First-principles data

Within HSE12s, GaAl₃N₃P (space group Amm2) (at 3 GPa) is found to have a computed smallest direct gap of 0.319 eV.
SnSi3O8 (space group Pmmm) (on the lattice of GeSi3O8) was studied in B3LYP, where its computed smallest direct gap equals 6.719 eV.
Within optPBE-vdW, tetragonal BaWO₄ (at 3 GPa) is found to have a computed smallest direct gap of 4.613 eV.
Within hybrid DFT (HSE06), Pb₃ZnSe₂Te₂ (space group R3m) is found to have a computed smallest direct gap of 1.358 eV.
Within DFT (PBEsol), Mg₂CdO₃ (space group Pmmm) is found to have a computed smallest direct gap of 1.619 eV.
HgTe (space group P3₂21) was studied in DFT (r2SCAN), where its computed smallest direct gap equals 1.123 eV. In the lab, HgTe (F-43m) shows a band gap of 0.0 eV (300 K).
ordered Sn₀.₅Ge₀.₅Te₂ (space group P4̄2c) was studied in DFT (r2SCAN) (remark: doubtful: it relaxed to a cell whose proportions differ from the given one's by over 8%), where its computed smallest direct gap equals 0.070 eV.
Within DFT (r2SCAN), SrSnN₂ (space group I4̄2d) is found to have a computed smallest direct gap of 1.593 eV.
Within r2SCAN+D3(BJ), ordered AlP₀.₈As₀.₂ (space group Imm2) is found to have a computed smallest direct gap of 1.772 eV.
monoclinic Ag₂CO₃ (+1.5% shear strain between [001] and [010]) was studied in hybrid DFT (HSE06), where its computed smallest direct gap equals 2.809 eV, its energy relative to the unstrained cell equals 0.171 meV/atom and its shear stress equals 0.296 GPa.
Within r2SCAN50+SOC, VBiO₅ (space group C2/c) (+1.5% biaxial strain in the (001) plane, other dimensions held) is found to have a computed smallest direct gap of 5.288 eV.
Within r2SCAN+rVV10, LuNbO4 (space group C2/m) is found to have a computed smallest direct gap of 4.008 eV.
Within hybrid DFT (HSE06), Cs₂YLuS₄ (space group P3̄m1) (on the lattice of Cs2LaLuS4) is found to have a computed smallest direct gap of 3.872 eV.
Within hybrid DFT (HSE06), MgCdZn2S4 (space group Cm) (+1.6% biaxial strain in the (001) plane) is found to have a computed smallest direct gap of 3.031 eV.
ordered CdS₀.₇₅Se₀.₂₅ (space group I4/mmm) (+1% uniaxial strain along [100]) was studied in hybrid DFT (HSE06), where its computed smallest direct gap equals 1.677 eV, its energy relative to the unstrained cell equals 0.612 meV/atom and its uniaxial stress, positive in tension equals 0.924 GPa.
ScGaAl₂N₄ (space group P3m1) (-0.5% uniaxial strain along [0001]) was studied in mBEEF, where its computed smallest direct gap equals 3.612 eV.
Within hybrid DFT (HSE06), MgHgZn2Te4 (space group I-4) is found to have a computed smallest direct gap of 1.699 eV.
MgBe₅S₂Te₄ (space group P3m1) (+1.5% uniaxial strain along [0001]) was studied in MVS, where its computed smallest direct gap equals 1.832 eV.
Ga₂O₃ (space group R3̄) was studied in hybrid DFT (HSE06), where its computed smallest direct gap equals 4.782 eV. Experiment gives Ga2O3 (β, C2/m) a smallest direct gap of 4.9 eV (ARPES).
Within DFT (PBEsol), YLuPBiO₈ (space group I4̄m2) is found to have a computed smallest direct gap of 1.277 eV.
Sn₄MgSe₂Te₃ (space group R3m) was studied in DFT (r2SCAN), where its computed smallest direct gap equals 0.632 eV.
Within DFT (LDA), MgGePAs (space group I2₁2₁2₁) is found to have a computed smallest direct gap of 1.249 eV.
Within DFT (LDA), ordered Mg₀.₇₅Cd₀.₂₅S (space group Cmmm) is found to have a computed smallest direct gap of 1.405 eV.
Within hybrid DFT (HSE06), InGa₄AlP₆ (space group P3m1) is found to have a computed smallest direct gap of 2.129 eV, a hole mass (harmonic mean over directions) of 0.328 m_e, a shear modulus (Hill average) of 51.02 GPa, a Young's modulus (Hill average) of 127.3 GPa, an elastic constant C11 of 159.4 GPa and an elastic constant C12 of 49.18 GPa.
Bi₄O₇ (space group P1̄) (-1.5% biaxial strain in the (100) plane) was studied in hybrid DFT (HSE06), where its computed smallest direct gap equals 2.390 eV. Experiment gives unstrained Bi4O7 (P-1) a band gap of 1.89 eV (optical gap quoted from earlier work).
Ag₂Ga₂SSe₃ (space group C2) (+1.6% biaxial strain in the (001) plane) was studied in hybrid DFT (HSE06), where its computed smallest direct gap equals 1.526 eV, its energy relative to the unstrained cell equals 3.028 meV/atom and its mean in-plane stress, positive in tension equals 1.250 GPa.
LuVO₄ (space group Cmcm) was studied in hybrid DFT (HSE06), where its computed smallest direct gap equals 4.851 eV. In the lab, LuVO4 (I41/amd) shows a band gap of 3.8 eV (single crystal).
Within hybrid DFT (HSE06), InB₂As₃ (space group Imm2) is found to have a computed smallest direct gap of 0.825 eV.
Al₃BP₃Sb (space group Amm2) was studied in GW (G0W0@PBE), where its computed smallest direct gap equals 1.530 eV.
Within SCAN0, Ge₂Sn₄Se₅Te (space group P3m1) is found to have a computed smallest direct gap of 1.154 eV.
LiBO₂ (space group Cc) was studied in GW (G0W0@r2SCAN), where its computed smallest direct gap equals 8.140 eV. In the lab, LiBO2 (P21/c) shows an optical gap of 7.56 eV (vacuum-UV transmission cutoff).
Within HISS, Li₃Cl₂At (space group Imm2) (+1.2% biaxial strain in the (001) plane) is found to have a computed smallest direct gap of 4.660 eV.